Computed values

We ran HLE16 on a (010)-oriented surface of KRbSe5 in Cm (slab thickness = 16.8 Å) (remark: doubtful: the cells may differ in a second way, such as a distortion that only some of them made, so their differences needn't come from the stated change) and found that its ionization potential is 5.6 eV. When the (110) surface of Sc4NiCu3 in P4/mmm (6.7 Å film) is calculated with DFT-r2SCAN, the average distance from each atom to its closest neighbor is 2.679 Å, the extent of the slab's atomic coordinates along the surface normal is 4.592 Å and the minimum nearest-neighbour distance is 2.511 Å. When In2MgRh3 in P4/mmm is calculated with DFT-r2SCAN, the average DOS within approximately ±0.4 eV of the Fermi level is 0.271 states/eV per atom. When Ge-site Al in GePdPt in P6_3mc (substitution level 1/12) is calculated with DFT-r2SCAN, the substitutional energy is -1.0 eV. We ran DFT (LDA) on stannite-type CdCu2GeTe4 and found that its calculated largest gap near EF is 0.334 eV and its calculated energy gap between occupied and unoccupied states is 0.000 eV. When a neutral Mo interstitial in MoI3 in Pmmn (32-atom cell) is calculated with rVV10, the net μ_spin per cell is 0.000 Bohr magnetons and the largest on-site spin moment is 1.899 Bohr magnetons. We ran DFT-HSE06 on a (001)-oriented surface of C2Nb2V in C2/m (slab thickness = 16.5 Å) (remark: doubtful: it includes the strain energy of another functional's geometry) and found that its surface energy is 2.8 J/m2. When T′-phase lanthanum copper oxide is calculated with DFT-HSE06, the calculated band-gap energy is 0.0 eV. When neutral Xe at an interstitial site in Al2Mg2Se3Te2 in P-3m1 (63-site supercell) is calculated with DD-r2SCANH, the calculated largest gap near EF is 3.218 eV and the calculated energy gap between occupied and unoccupied states is 3.218 eV. When AgHg2GaSeS3 in Cm is calculated with PET-OMat-S (machine-learned potential), the Hill shear modulus is 17.29 GPa, the E_Hill is 46.57 GPa, the ω_max(Γ) of the simulation cell is 304.6 cm⁻¹, the enthalpy of mixing ΔH_mix from the I-42m end members AgHg2GaSe4 and AgHg2GaS4 is 2.730 meV per atom, the polycrystalline Poisson's ratio ν (Hill average) is 0.347 and the vL (polycrystal) is 3.456 km/s. When a (10-11)-oriented surface of cadmium monoxide in P6_3/mmc (slab thickness = 8.2 Å) is calculated with MACE-MPA-0 (machine-learned potential), the surface energy is 0.8 J/m2. Experimentally, CdO (Fm-3m) has a mean surface energy of 0.5 J/m² (rough surface enthalpy from heat of dissolution of powder, heat of solution calorimetry). When a (001)-oriented surface of orthorhombic CsIO4 in Pnma (slab thickness = 14.4 Å) is calculated with DFT-r2SCAN, the calculated lowest direct band-gap energy E_dir is 3.416 eV. When a (001)-oriented surface of ordered PbSe0.5Te0.5 in I4_1/amd (slab thickness = 9.4 Å) is calculated with HISS, the calculated lowest direct band-gap energy E_dir is 0.859 eV. Measurements on bulk PbSe0.5Te0.5 (alloy, Fm-3m) find a band gap of 0.3 eV (300 K, optical gap). When a (100)-oriented surface of AgBaGaMg2 in I4mm (slab thickness = 9.3 Å) is calculated with DFT-PBEsol, the average distance from each atom to its closest neighbor is 2.832 Å, the extent of the slab's atomic coordinates along the surface normal is 6.917 Å and the minimum nearest-neighbour distance is 2.580 Å. When Se-site Bi in AgMgO6Se2 in C2/m (substitution level 1/6) is calculated with mBEEF (remark: doubtful: it includes the strain energy of another functional's geometry), the substitutional energy is 1.2 eV. We ran MS-PBEl on a neutral Hf self-interstitial in CHf2Sn in R-3m (28-atom cell, chemical potentials of the pure elements) (remark: doubtful: it includes the strain energy of another functional's geometry) and found that its energy of formation is 4.4 eV.